Within HSE06+BSE, hexagonal YCsO2 (No. 194) is found to have a 589 nm refractive index with excitonic contributions included of 2.115. Within HSE06+BSE, cubic Ga2SrO4 (No. 227) (in the unit cell of SrSc2O4) is found to have a 589 nm refractive index with excitonic contributions included of 2.189. monoclinic InNaK2I4 (No. 10) was studied in HSE06+BSE, where its 589 nm refractive index with excitonic contributions included equals 2.322. Hf3SnO8 (I-42m) was studied in HSE06+BSE, where its 589 nm refractive index with excitonic contributions included equals 2.198. Within G0W0+BSE, rhombohedral MgSiO3 (No. 155) is found to have a 589 nm refractive index with excitonic contributions included of 1.744. Experimentally, MgSiO3 (clinoenstatite) has a refractive index of 1.66 (at 589 nm, single listed index). hexagonal SrTe (No. 194) (+1.2% [11-20] uniaxial strain) was studied in G0W0+BSE, where its 589 nm refractive index with excitonic contributions included equals 2.550. In experiments on unstrained SrTe (Fm-3m), the refractive index is 2.408 (at 589 nm). Within HSE06+BSE, rhombohedral ZnAl2GeO6 (No. 146) is found to have a 589 nm refractive index with excitonic contributions included of 1.896. tetragonal LaOBr (No. 129) was studied in G0W0+BSE, where its 589 nm refractive index with excitonic contributions included equals 2.050. Experimentally, LaOBr (tetragonal, P4/nmm) has a refractive index of 2 (Tb- or Tm-doped phosphor). Na2SrO2 (P-3m1) was studied in HSE06+BSE, where its 589 nm refractive index with excitonic contributions included equals 1.998. Within HSE06+BSE, Zn2SiO4 (I-42m) (+0.5% uniaxial strain along [001]) is found to have a 589 nm refractive index with excitonic contributions included of 1.822. When unstrained Zn2SiO4 (β) is measured, the refractive index is 1.7 (at 589 nm, mean index). 2H-GeC was studied in HSE06+BSE, where its 589 nm refractive index with excitonic contributions included equals 2.846. Within HSE06+BSE, KLiS (P63/mmc) is found to have a 589 nm refractive index with excitonic contributions included of 2.151. GaAl2N3 (I-4m2) (at 1.5 GPa) was studied in HSE06+BSE, where its 589 nm refractive index with excitonic contributions included equals 2.324. Measurements on GaAl2N3 (alloy, P63mc) find a refractive index of 2.176 (film, in the basal plane, prism coupling at 632.8 nm). Within HSE06+BSE, rhombohedral In2CdSiO6 (No. 146) is found to have a 589 nm refractive index with excitonic contributions included of 2.123. Within HSE06+BSE, Al2MgO4 spinel ((110) plane strained biaxially by -2%) is found to have a 589 nm refractive index with excitonic contributions included of 1.768. When unstrained Al2MgO4 (spinel, Fd-3m) is measured, the refractive index is 1.719 (at 589 nm, natural mineral). Within HSE06+BSE, monoclinic Al2O3 (No. 12) is found to have a 589 nm refractive index with excitonic contributions included of 1.807. Measurements on Al2O3 (phase not stated) find a refractive index of 1.76 (at 500 nm, bulk).